LDA gives a perovskite cell of 8 SrTiO₃ units with co-substitution of 4 Sr by La and 4 Ti by Sc (one quasi-random cell, stress-free, space group P1, pseudocubic axes a ≤ b ≤ c) (remark: not checked against measurements) a lattice constant a of 3.922 Å, a lattice constant b of 3.924 Å, a lattice constant c of 3.936 Å, a volume per formula unit of 60.58 Å³, a mean bond angle at the anions that join octahedra of 157.1 degrees and a largest deviation of a cell angle from 90° of 0.2 degrees.

r²SCAN gives polar orthorhombic (Pca21) Hf₀.₅Zr₀.₅O₂ ((101) film at 0% biaxial strain, one quasi-random Hf16Zr16O64 cell) (remark: not checked against measurements) a lattice constant a of 5.265 Å, a lattice constant b of 5.051 Å and a lattice constant c of 5.078 Å.

GGA-PBEsol predicts that a SrTiO₃–BaTiO₃ perovskite superlattice with (110) orientation (1 and 3 cation planes in turn, stress-free, space group Pm, pseudocubic axes a ≤ b) (remark: not checked against measurements) has a lattice constant a of 3.970 Å, a lattice constant b of 3.970 Å, a lattice constant c of 3.957 Å, a volume per formula unit of 62.36 Å³, a mean bond angle at the anions that join octahedra of 173.0 degrees and a largest deviation of a cell angle from 90° of 0.2 degrees.

r²SCAN predicts that zinc blende AlN with Lu on 41.7% of the cation sites (stress-free, one quasi-random Al28Lu20N48 cell) (remark: not checked against measurements) has a lattice constant a of 4.674 Å.

r2SCAN+rVV10 predicts that wurtzite AlN co-doped with Be (16.7% of cation sites) and Ge (16.7% of cation sites) (stress-free, one quasi-random Al32Be8Ge8N48 cell) (remark: not checked against measurements) has a lattice constant a of 3.066 Å and a lattice constant c of 4.935 Å.

r2SCAN+rVV10 predicts that wurtzite AlN with Ga on 8.33% of the cation sites (stress-free, one quasi-random Al44Ga4N48 cell) has a lattice constant a of 3.109 Å and a lattice constant c of 4.993 Å.

LDA predicts that rutile TiO2 with 1 Sn for Ti in 8 formula units (stress-free, space group C2/m, the ideal rutile cell's axes a ≤ b) (remark: not checked against measurements) has a lattice constant a of 4.577 Å, a lattice constant b of 4.577 Å, a lattice constant c of 2.953 Å and a volume per formula unit of 30.93 Å³.

r2SCAN+rVV10 predicts that polar orthorhombic (Pca21) HfO2 with Y on 6.25% of the cation sites and compensating vacancies on 1.56% of the O sites ((001) film at -2% biaxial strain, one quasi-random Hf30Y2O63 cell) (remark: not checked against measurements) has a lattice constant a of 5.140 Å, a lattice constant b of 4.934 Å and a lattice constant c of 5.141 Å.

GGA-PBEsol gives rock salt AlN with Ca on 4.17% of the cation sites and Ta on 2.08% of the cation sites (stress-free, one quasi-random Al45Ca2TaN48 cell) (remark: not checked against measurements) a lattice constant a of 4.096 Å.

r2SCAN+rVV10 predicts that the polar Pca2₁ phase of ZrO₂ with 6.25 cat.% Gd and 6.25 cat.% Ta (stress-free, one quasi-random Zr28Gd2Ta2O64 cell) (remark: not checked against measurements) has a lattice constant a of 5.279 Å, a lattice constant b of 5.075 Å and a lattice constant c of 5.096 Å.

r2SCAN+rVV10 gives wurtzite ZnS doped with 16.7% Ca on the cation sites (stress-free, one quasi-random Zn40Ca8S48 cell) (remark: not checked against measurements) a lattice constant a of 3.918 Å and a lattice constant c of 6.267 Å.

r²SCAN gives Si-doped polar orthorhombic HfO₂ (Pca2₁) with Si on 6.25% of cation sites ((111) film at -2% biaxial strain, one quasi-random Hf30Si2O64 cell) (remark: not checked against measurements) a lattice constant a of 5.270 Å, a lattice constant b of 4.958 Å and a lattice constant c of 5.004 Å.

r2SCAN+rVV10 gives the 180° domain wall on the (10-10) plane in wurtzite Ga₀.₉₅₄B₀.₀₄₆N (the zigzag inversion boundary IDB*, one random arrangement of 216 sites) a lattice constant a (of a single domain) of 3.148 Å and a lattice constant c (of a single domain) of 5.130 Å.

LDA gives wurtzite AlN doped with 33.3% In on the cation sites ((0001) film at +1% biaxial strain, one quasi-random Al32In16N48 cell) (remark: not checked against measurements) a lattice constant a of 3.252 Å and a lattice constant c of 5.162 Å.

HSE predicts that the polar Pca2₁ phase of HfO₂ with 3.12 cat.% Y and 3.12 cat.% Ta (stress-free, one quasi-random Hf30YTaO64 cell) (remark: not checked against measurements) has a lattice constant a of 5.250 Å, a lattice constant b of 5.039 Å and a lattice constant c of 5.067 Å.

GGA-PBEsol predicts that wurtzite GaN doped with 33.3% La on the cation sites ((0001) film at -2% biaxial strain, one quasi-random Ga32La16N48 cell) (remark: not checked against measurements) has a lattice constant a of 3.362 Å and a lattice constant c of 5.609 Å.

r²SCAN gives L10 PtZn a lattice constant a of 2.8535 Å and a lattice constant c of 3.4755 Å. Experiment gives it a = 2.864, c = 3.51 Å (diffraction).

GGA-PBEsol predicts that InTe (Fm-3m) (remark: without dispersion, so weakly bound layers or chains may lie too far apart) has a lattice constant a of 6.161 Å. When it is measured, a = 6.177 Å (298 K).

r2SCAN+rVV10 gives a (101)-oriented TiO₂/SnO₂ superlattice in the rutile structure (1 and 1 cation planes in turn, stress-free, space group Pc, the ideal rutile cell's axes) (remark: not checked against measurements) a lattice constant a of 4.652 Å, a lattice constant b of 4.679 Å, a lattice constant c of 3.092 Å, a volume per formula unit of 33.66 Å³ and a largest deviation of a cell angle from 90° of 0.1 degrees.

r²SCAN predicts that layered hexagonal (held flat) GaN with Mg on 8.33% of the cation sites and Hf on 8.33% of the cation sites (stress-free, one quasi-random Ga40Mg4Hf4N48 cell) (remark: not checked against measurements) has a lattice constant a of 3.362 Å and a lattice constant c of 4.684 Å.

r2SCAN+rVV10 gives wurtzite GaN with Zn on 25% of the cation sites and Zr on 25% of the cation sites (stress-free, one quasi-random Ga24Zn12Zr12N48 cell) (remark: not checked against measurements) a lattice constant a of 3.318 Å and a lattice constant c of 5.197 Å.

r²SCAN predicts that Sc-substituted AlN in the layered hexagonal phase, kept flat, with Sc at 25% cation-site occupancy (clamped to the wurtzite phase's (0001) plane at +1% biaxial strain, one quasi-random Al36Sc12N48 cell) (remark: not checked against measurements) has a lattice constant a of 3.255 Å and a lattice constant c of 4.432 Å.

r2SCAN+rVV10 gives orthorhombic Pca21 HfO₂ in which Al takes 12.5% of the metal sites by filling one adjacent metal plane after another normal to the a axis and 3.12% of the O atoms are removed to balance the charge (stress-free, Hf28Al4O62 cell) (remark: not checked against measurements) a lattice constant a of 5.236 Å, a lattice constant b of 4.985 Å and a lattice constant c of 5.039 Å.

r²SCAN gives Al-substituted Ga₀.₇₅Sc₀.₂₅N in the layered hexagonal phase, kept flat, with Al at 8.33% cation-site occupancy (stress-free, one quasi-random Ga32Sc12Al4N48 cell) a lattice constant a of 3.415 Å and a lattice constant c of 4.558 Å.

HSE predicts that wurtzite AlN with Zn on 33.3% of the cation sites and Ta on 16.7% of the cation sites (stress-free, one quasi-random Al24Zn16Ta8N48 cell) (remark: not checked against measurements) has a lattice constant a of 3.237 Å and a lattice constant c of 5.080 Å.

r²SCAN predicts that NiAs-type LaI (remark: the structure isn't fully relaxed; without dispersion, so weakly bound layers or chains may lie too far apart) has a lattice constant a of 3.977 Å and a lattice constant c of 9.793 Å. In experiments on it, a = 3.929, c = 9.712 Å (diffraction).

GGA-PBEsol gives polar orthorhombic (Pca21) HfO2 with Al on 6.25% of the cation sites and compensating vacancies on 1.56% of the O sites ((001) film at -3% biaxial strain, one quasi-random Hf30Al2O63 cell) (remark: not checked against measurements) a lattice constant a of 5.062 Å, a lattice constant b of 4.848 Å and a lattice constant c of 5.130 Å.

HSE predicts that wurtzite AlN co-doped with Ca (4.17% of cation sites) and Ge (4.17% of cation sites) (stress-free, one quasi-random Al44Ca2Ge2N48 cell) (remark: not checked against measurements) has a lattice constant a of 3.132 Å and a lattice constant c of 5.007 Å.

GGA-PBEsol gives polar orthorhombic (space group No. 29) Hf₀.₅Zr₀.₅O₂ co-substituted with Gd (6.25% of cation sites) and Ti (3.12% of cation sites) plus compensating O-site vacancies (1.56% of O sites) (stress-free, one quasi-random Zr15Hf14Gd2TiO63 cell) (remark: not checked against measurements) a lattice constant a of 5.243 Å, a lattice constant b of 5.062 Å and a lattice constant c of 5.086 Å.

GGA-PBEsol gives a rutile TiO₂ supercell (8 formula units) containing 1 oxygen vacancy and 2 Y substituting for Ti (lowest arrangement found, (110) film clamped to the lattice of RuO2, space group Cm, the ideal rutile cell's axes a ≤ b) (remark: not checked against measurements; the rutile cell is partly reconstructed; for one orientation of the dopants) a lattice constant a of 4.685 Å, a lattice constant b of 4.898 Å, a lattice constant c of 3.100 Å, a volume per formula unit of 34.66 Å³ and a largest deviation of a cell angle from 90° of 13.0 degrees.

r2SCAN+rVV10 gives wurtzite AlN alloyed with In at 16.7% of cation sites, with In filling contiguous (0001) planes in turn (stress-free, Al40In8N48 cell) (remark: not checked against measurements) a lattice constant a of 3.169 Å and a lattice constant c of 5.130 Å.

r²SCAN predicts that the polar Pca2₁ phase of ZrO₂ with 6.25 cat.% La and compensating vacancies on 1.56% of O sites ((111) film at +1% biaxial strain, one quasi-random Zr30La2O63 cell) (remark: not checked against measurements) has a lattice constant a of 5.337 Å, a lattice constant b of 5.120 Å and a lattice constant c of 5.161 Å.